Simulation summary

r²SCAN gives ilmenite-type zinc metatitanate (R-3) a lattice constant a of 5.071 Å, a lattice constant c of 13.87 Å, a density of 5.199 g/cm³, a mean distance to the nearest neighbour of 1.900 Å and a shortest distance from Zn to another atom of 2.019 Å. Experiment gives it a = 5.077, c = 13.92 Å (ecandrewsite (ilmenite type), powder) and a density of 5.16 g/cm³.
r²SCAN gives orthorhombic Ir5Pt intermetallic (Cmmm) a lowest optical phonon at the zone centre (negative if imaginary) of 110.8 cm⁻¹.
HSE predicts that rhombohedral LaPdCuZn intermetallic (R3m) (biaxially strained by -3.6% in the (11-20) plane, cell otherwise fixed) has a lowest optical phonon at the zone centre (negative if imaginary) of 88.04 cm⁻¹.
rev-vdW-DF2 predicts that monoclinic Zr2SSe2Te (Cm) (uniaxially strained by -1.5% along [010]) has a volume of 26.4 Å³ per atom.
HSE03 gives MgCd3S3Se (P3m1) (at 4 GPa) (remark: without LO-TO splitting) a highest zone-center phonon frequency of 343 cm⁻¹.
HSE12 gives cubic MgTe (magnesium telluride) (F-43m) a theoretical smallest direct gap of 3.521 eV. In the lab, it shows a band gap of 3.6 eV.
vdW-DF predicts that rhombohedral cesium rubidium sulfide (CsRbS) (R-3m) has a volume of 43.7 Å³ per atom.
HSE predicts that full-Heusler Co2FeGe (uniaxially strained by -1.2% along [110]) has a lowest optical phonon at the zone centre (negative if imaginary) of 204.1 cm⁻¹.
TASK predicts that MgCN2 (R-3m) has a theoretical band gap of 5.18 eV.
optPBE-vdW gives AuCu (R-3m) a resistivity times mean free path, ρλ (in the basal plane) of 8.068 10⁻¹⁶ Ω m² and a resistivity times mean free path, ρλ (along c) of 8.710 10⁻¹⁶ Ω m².
GGA-PBEsol gives monoclinic lutetium scandium hafnium germanide (LuScHf2Ge8) (Cm) a volume of 17.9 Å³ per atom.
r²SCAN gives orthorhombic yttrium gallium aluminum nitride (YGaAl3N5) (Imm2) ((100) plane strained biaxially by +1%) a static dielectric constant of 10.4.